First-principles data

According to PW91, HfSiO4 in Cmmm has a computed band gap of 1.8 eV. In the lab, HfSiO4 (amorphous) shows a band gap of 6.0 eV.
At the HSE06@PBE level, the (100) surface of InGaAl2N4 in I-4 (6.9 Å film) shows a computed band gap of 1.1 eV.
According to SCAN, a 2D sheet of 3R-TaS2 in R3m, #160 (4 layers) has a computed band gap of 0.0 eV.
According to HSEsol, the Al3InP2Sb2 (0 1 0) surface in Cm, #8 (4.2 Å film) has a computed band gap of 2.4 eV.
According to PBE, the AgCuS2 (0 1 0) surface in P2_1/c, #14 (9.5 Å film) has a computed band gap of 0.0 eV.
At the r2SCAN+D3(BJ) level, a 2D sheet of HfSSe in C2/m, #12 (2 layers) shows a computed band gap of 1.0 eV.
According to PBEsol, the CaHF (1 1 0) surface in F-43m, #216 (5.7 Å film) has a computed band gap of 3.7 eV.
At the HSE06@PBE level, the cubic SrF2 (1 1 0) surface (16.3 Å film) shows a computed band gap of 7.5 eV.
At the HSE06 level, ordered Si0.375Ge0.625 in P-43m, #215 shows a computed band gap of 1.0 eV.
According to PBE+D4, Bi2TeSe2 in C2/m, #12 (remark: doubtful: the gap is so narrow that the bands may be crossed or inverted) has a computed band gap of 0.1 eV. In experiments on Bi2TeSe2 (alloy, R-3m), the band gap is 0.25 eV (ARPES at 10-80 K).
According to PBEsol, the CaC2-II (0 1 0) surface in C2/c, #15 (4.1 Å film) has a computed band gap of 3.3 eV.
At the LDA level, a (110) slab of Si2N2O (about 14 Å thick) shows a computed band gap of 3.7 eV.
According to revPBE+D3(BJ), SrSiN2 in Cmce has a computed band gap of 2.8 eV. In experiments on SrSiN2 (P21/c), the optical gap is 4.2 eV (roughly, at an unstated temperature).
At the PBEsol level, InAl4GaAs6 in P3m1, #156 shows a computed band gap of 0.5 eV.
At the PBEsol level, SrCaSbI in P4/mmm, #123 shows a computed band gap of 0.0 eV.
At the PBEsol level, the NaScHgCd (1 1 0) surface in P4mm, #99 (4.9 Å film) shows a computed band gap of 0.0 eV.